PBEsol predicts that monoclinic Ga3MoZr in Pc has a magnetic moment of 0.00 μB/atom.
derived from G₀W₀@HSE06 gives rhombohedral SnCdBr6 in R-3 a band gap increase from HSE06 to G0W0 of 0.87 eV.
r2SCAN gives orthorhombic MnHfP(112) surface in Pnma a specific surface energy of 1.94 J/m².
HSE06 gives monoclinic GaHgTe2Cl in Cm a calculated E_gap of 1.83 eV.
rev-vdW-DF2 gives La3CuSiS7 in P63 a calculated direct band gap of 1.88 eV.
the learned potential PET-MAD, at its own relaxed structure and not DFT's predicts that triclinic AlAg2BO4 in P-1 has a V0 (MLIP-relaxed structure) of 12.49 Å^3/atom, an E_f (MLIP energies, MLIP-relaxed geometries) of -1.849 eV per atom and a ML-potential decomposition energy (negative if stable, all structures relaxed with the same potential) of 88 meV atom⁻¹.
r2SCAN predicts that monoclinic TaCuBa2Te5 in Pm has a volume per atom of 34.2 Å^3/atom.
r2SCAN predicts that Au2Ga3Al in P4/mmm has a density of 9.37 g/cm^3, an energy above the lowest-energy combination of other phases of 1 meV atom⁻¹, an atomization energy per atom of 3.43 eV per atom and a density of states at the Fermi level of 0.27 per eV per atom.
r2SCAN gives orthorhombic CoMn(013) surface in Imma a specific surface energy of 2.02 J/m².
In experiments on HgNa2O2 (I4/mmm), the volume is 15.49 Å³/atom (diffraction). r2SCAN gives tetragonal HgNa2O2 in I4/mmm a volume per atom of 15.3 Å^3/atom.
r²SCAN+U predicts that cubic Fe5KO8 in P4332 has a volume per atom of 11.3 Å^3/atom.
r²SCAN+rVV10 predicts that tetragonal InMgLaTe4 in I-4 has a density of 5.59 g/cm^3, an energy above the lowest-energy combination of other phases of 101 meV atom⁻¹ and an atomization energy per atom of 3.70 eV per atom.
r2SCAN predicts that HfVZn2 in P4/nmm has a density of 9.47 g/cm^3, an energy above the lowest-energy combination of other phases of 112 meV atom⁻¹, an atomization energy per atom of 3.60 eV per atom and a density of states at the Fermi level of 0.53 per eV per atom.
r2SCAN gives cubic Tc4UTh in F-43m a volume per atom of 18.6 Å^3/atom.
r²SCANh predicts that rhombohedral Mo2O3 (molybdenum(III) oxide) in R-3c has a magnetic moment of 0.00 μB/atom.
r2SCAN gives trigonal Mo8Ni3N12 in P-31m a volume per atom of 9.9 Å^3/atom.
r2SCAN predicts that hexagonal Co4MnDy in P63mc has a density of 9.04 g/cm^3, an energy above the lowest-energy combination of other phases of 6 meV atom⁻¹ and a density of states at the Fermi level of 0.69 per eV per atom.
r²SCAN+rVV10 predicts that SnS3 in R-3m has a density of 3.70 g/cm^3, an energy above the lowest-energy combination of other phases of 92 meV atom⁻¹, an atomization energy per atom of 3.47 eV per atom and a density of states at the Fermi level of 0.19 per eV per atom.
r2SCAN gives the (10-10) surface of Sc2VFe3 in P63/mmc a workfunction of 3.44 eV.
r²SCAN+U gives BiFe12O19 in Ama2 a ΔHf of -1.63 eV per atom.
PBE0 gives rhombohedral TaCuSr2O6 in R-3 a calculated E_gap of 3.28 eV.
r2SCAN gives Sc3N2 in P-3m1 (no spin) a ΔHf of -1.75 eV per atom.
r2SCAN gives triclinic ReSi18N30H11 in P1 a volume per atom of 10.2 Å^3/atom.
HSE06 fit to orders gives trigonal Mo2Mg6O9 in P-31m (transition: Néel) a mean-field Néel temperature T_N from HSE06 energy mapping of 2209 K, a Curie-Weiss temperature from HSE06 energy mapping of -2318 K, a magnon bandwidth W from a fit to HSE06 energies of magnetic configurations of 376 meV and a magnon speed from a fit to HSE06 energies of magnetic configurations of 120.7 km s⁻¹.